Simulation summary

tetragonal Rb$_5$Mn$_3$F$_{14}$ in I4/mmm, No. 139 by r2SCAN+U (remark: the magnetic order is undecided) -> net magnetic moment μ 0.18 μB/atom
tetragonal K$_2$NiI$_2$Br$_2$ in I4/mmm, No. 139 by r2SCAN+rVV10 -> formation energy -1.24 eV per atom
Mn2Hg15O3 in P1 by r²SCAN -> net magnetic moment μ 0.00 μB/atom
monoclinic Rb$_2$Ge$_4$O$_9$ in C2/m, No. 12 by r²SCAN -> volume per atom 14.6 Å³/atom [observed: Rb2Ge4O9 (P-3c1): volume 13.91 Å³/atom (295 K, diffraction)]
hexagonal Li$_2$BeF$_4$ (dilithium tetrafluoroberyllate) in P6$_3$, No. 173 by r²SCAN -> electronic contribution to the dielectric constant from r2SCAN 1.59
Sc5Pd4Si6 in Immm by GGA-PBE -> formation energy -0.96 eV per atom
rhombohedral Cs$_2$K$_2$BeP$_2$ in R-3m, No. 166 by r2SCAN+rVV10 -> volume per atom 35.6 Å³/atom
cubic Tl$_2$TeBr$_6$ in Fm-3m, No. 225 by GGA-PBE -> volume per atom 35.9 Å³/atom [observed: Tl2TeBr6 (P4/mnc): volume 33.10 Å³/atom (diffraction)]
orthorhombic LaCoRu$_2$B$_2$ in Cmmm, No. 65 by r²SCAN -> largest site-resolved magnetic moment 0.72 μB, saturation magnetisation μ_0M_s 0.00 T, magnitude of the spin polarisation of the Fermi-level density of states 0.0 %, magnetic energy difference ΔE = E$_{other}$ − E$_{FM}$ (lowest-energy other order) -9 meV per magnetic atom
trigonal MnPdTe$_2$ in P-3m1, No. 164 by r²SCAN -> volumetric mass density 7.65 g/cm^3, cohesive energy 3.35 eV per atom, DOS(E$_F$) 0.52 per eV per atom
AgBiOSe in P4/nmm by HSE06+D3 -> volume per atom 18.0 Å³/atom
PbF4 in I41/amd, gap: HSE06, wavelength: 589, thickness: 500 by an independent-particle absorption spectrum (r2SCAN+rVV10, shifted to HSE06's gap) -> calculated absorption onset offset E$_{onset}$ − E$_g$ 0.05 eV, variation of the optical absorption onset with polarisation 0.36 eV, optical absorption coefficient α at 589 nm 0.00 per μm, maximum theoretical power conversion efficiency (PCE) of a solar absorber layer 500 nm thick 0.9 %, Abbe number (ν$_d$) 23.4
Ti2Co4SnSi in R-3m by GGA-PBE -> net magnetic moment μ 0.50 μB/atom
trigonal InGaSeS in P-3m1, No. 164 by HSE06+D3 -> volume per atom 24.5 Å³/atom
cubic Rb$_2$LiYF$_6$ in Fm-3m, No. 225 by HSE -> calculated minimum direct energy gap 9.35 eV
cubic K2LiAlF6 in Fm-3m, gap: HSE06, wavelength: 150, thickness: 500 by r²SCAN -> calculated Kane energy parameter of the lowest vertical band-to-band transition 0.00 eV
hexagonal Mg$_3$BN$_3$ (magnesium boronitride) in P-6m2, No. 187 by r²SCAN -> net magnetic moment μ 0.00 μB/atom
tetragonal AgCuB$_2$S$_4$ in I-4, No. 82 by GGA-PBE -> net magnetic moment μ 0.00 μB/atom
SrSc2F8 in C2/m by HSE -> calculated minimum direct energy gap 8.20 eV, volumetric mass density 4.26 g/cm^3
CuAl2Se3Br in Cm by r2SCAN+rVV10 -> volume per atom 24.0 Å³/atom
EuTc5H4 in Cmmm by r²SCAN -> largest site-resolved magnetic moment 6.50 μB, saturation magnetisation μ_0M_s 0.60 T, magnitude of the spin polarisation of the Fermi-level density of states 15 %, magnetic energy difference ΔE = E$_{other}$ − E$_{FM}$ (lowest-energy other order) 12 meV per magnetic atom
tetragonal YCr$_2$Si$_2$C in P4/mmm, No. 123, non-spin-polarized by r²SCAN -> formation energy -0.40 eV per atom
hexagonal LaPdSb in P6$_3$/mmc, No. 194 by r2SCAN+rVV10 -> volume per atom 25.2 Å³/atom
cubic cesium strontium chloride in Pm-3m, No. 221 by DD-r2SCANH with spin-orbit coupling -> offset of the lowest direct gap above the band gap computed with DD-r²SCANH 0.16 eV